First-principles data

When GeSi₅ in I4̄m2 is calculated with PBEsol (remark: without LO-TO splitting), the highest Γ-point phonon frequency is 496 cm-1. We ran PBEsol+DMFT on TiZrBa₂N₄ in P4mm and found that its largest screened d-shell local moment in the paramagnetic phase is 0.033 μ_B and its max. d-shell μ_inst is 1.372 μ_B. In experiments on MoSSe (P3m1), the optical gap is 1.68 eV (film, 1 layer, photoluminescence). We ran HISS+SOC on MoSSe in P3m1 and found that its calculated E_g is 0.98 eV. When FeMn₃Hf₂ in R3̄m (+2% uniaxial strain along [0001], other dimensions held) is calculated with PBEsol, the magnetic moment per atom is 0.54 μB/atom. When Zn₂Cd₂BeTe₅ in Imm2 is calculated with PET-MAD-S 1.6 (machine-learned potential), the volume is 29.7 Å³/atom. When CdMgSi₂P₄ in I4̄ is calculated with r2SCAN, the average high-frequency dielectric constant is 8.646 and the static refractive index n(0) averaged over directions is 2.940. When MnSc2O in R3m is calculated with LDA, the magnetic moment per atom is 0.69 μB/atom. When Al₂CuIr in P6₃mc is calculated with PBEsol, the calculated E_g is 0.00 eV. We ran HISS on WPbRaO₆ in P312 and found that its calculated E_g is 3.17 eV. When CaSrN₄ in C2 is calculated with MACE-MPA-0 (machine-learned potential), the formation enthalpy is -0.57 eV atom⁻¹. When Zn₂MgS₂Te in Imm2 (-2.4% uniaxial strain along [100], other dimensions held) is calculated with PET-OMAD-S (machine-learned potential), the strain energy is 4.313 meV atom⁻¹ and the longitudinal stress in uniaxial tension (+) or compression (−) is -2.540 GPa. When Ir5InAl4 in P4/mmm is calculated with LAK (remark: doubtful: it includes the strain energy of another functional's geometry), the formation enthalpy is -0.91 eV atom⁻¹. When ZnPdPtZr in Imm2 is calculated with PBEsol, the formation enthalpy is -0.77 eV atom⁻¹. We ran OFR2 on CuPd3 in I4/mmm and found that its calculated E_g is 0.00 eV. We ran PET-OMAD-S+D3(BJ) (machine-learned potential) on fluorosulfuryl azide (N₃SO₂F) in Cc (remark: without LO-TO splitting) and found that its highest Γ-point phonon frequency is 2285 cm-1. We ran WC on Ga₂CuPd₂Y in P3̄m1 (remark: doubtful: it includes the strain energy of another functional's geometry) and found that its formation enthalpy is -0.65 eV atom⁻¹.